Hf2CAs (P6_3/mmc); DFT (r2SCAN); ρ_calc 11.63 g/cc; avg. NN distance rNN 2.435 Å; unit-cell parameter a 3.450 Å; lattice constant c 12.29 Å; average Hf-site bond length (3 nearest neighbors) 2.343 Å
Zn4W2TiSc5 (I4mm); r²SCAN+D3(BJ)-ATM; electronic density of states near the Fermi level (within about 0.4 eV) 1.014 states/eV per atom
Zn5CdTe6 (P3m1); hybrid DFT (HSE06); calculated energy band gap 1.9 eV
BaIrGe (P4/nmm); WC; electronic density of states near the Fermi level (within about 0.2 eV) 0.754 states/eV per atom
Co2ZrLaGe2 (P-3m1); vdW-DF-cx; electronic density of states near the Fermi level (within about 0.2 eV) 0.650 states/eV per atom
AlHf2Zr3C2 (P3m1); DFT (r2SCAN); phonon-induced electrical resistivity parallel to the basal plane at room temperature 35.64 μΩ·cm; 300 K lattice-scattering resistivity along c 255.5 μΩ·cm; electron-phonon coupling constant λ 0.811; 300 K electron mean free path 5.225 nm
ordered PbSe0.5Te0.5 (R-3m); HISS+SOC; calculated energy band gap 0.2 eV [experiment: PbSe0.5Te0.5 (alloy, Fm-3m): band gap = 0.3 eV (300 K, optical gap)]
BaSrMg (F-43m); MS-B86bl; electronic density of states near the Fermi level (within about 0.2 eV) 1.752 states/eV per atom; average Fermi velocity 2.447 10⁵ m/s
AlAsO4 (Cmcm); DFT (r2SCAN); heat of formation -2.2 eV per atom [experiment: AlAsO4 (P3121): formation enthalpy = -1431.1 kJ/mol (298.15 K)]
VTi2Se4Te2 (C2/m); r²SCAN+rVV10; average Ti-site bond length (6 nearest neighbors) 2.613 Å
Al2CaC2 (P-3m1), -3.6% biaxial strain parallel to (0001); mBEEF; E_strained − E_unstrained 42.53 meV atom⁻¹; direction-averaged in-plane stress σip (positive for tension) -15.41 GPa
GaNiMo2 (F-43m), same cell size and shape as Fe2NiGa; PBEsol+DMFT; maximum long-time d-shell magnetic moment in the paramagnetic phase 0.136 μ_B; largest instantaneous d-shell magnetic moment 1.687 μ_B; mass enhancement factor 1.221
Sr2SCl2 (R-3m), same cell size and shape as Sr2SBr2; HSE06+D3; lowest optical phonon frequency at Γ (imaginary shown as negative) 63.78 cm⁻¹
AlLiS2 (I-42d); DFT-PBEsol; heat of formation -1.3 eV per atom
KRbCsSb (F-43m); DFT-PBEsol (remark: doubtful); εs 19
Hf4AsSnN2 (P-6m2); DFT (r2SCAN); atomic volume 16 Å3/atom
CaLaAsTe (R3m); DFT-PBEsol; atomic volume 30 Å3/atom
LaPdIn2Si (Imm2); PET-OMat-S (machine-learned potential); atomic volume 23 Å3/atom
IrNaTe2 (P-3m1); PET-OMAD-S (machine-learned potential); heat of formation -0.4 eV per atom
φ-In2Ag (I4/mcm), at p = 1 GPa; PET-MAD-S 1.6 (machine-learned potential); lowest optical phonon frequency at Γ (imaginary shown as negative) 39.78 cm⁻¹
CdZn2HgSeTe3 (Cm); DFT (r2SCAN) (remark: without LO-TO splitting); maximum zone-center phonon frequency (no LO-TO splitting) 182 cm⁻¹
SnAlCu (F-43m); hybrid DFT (HSE06); bulk modulus 80 GPa
AgNb2 (Fmmm); hybrid DFT (HSE06); lowest optical phonon frequency at Γ (imaginary shown as negative) 71.21 cm⁻¹
ZrCd6O8 (Fm-3m); DFT-PBEsol; G_VRH 43.37 GPa; Hill Young's modulus EH 116.6 GPa; elastic stiffness constant C11 181.9 GPa; elastic stiffness constant C12 96.42 GPa; elastic stiffness constant C44 43.80 GPa; isotropic Poisson ratio (VRH) 0.344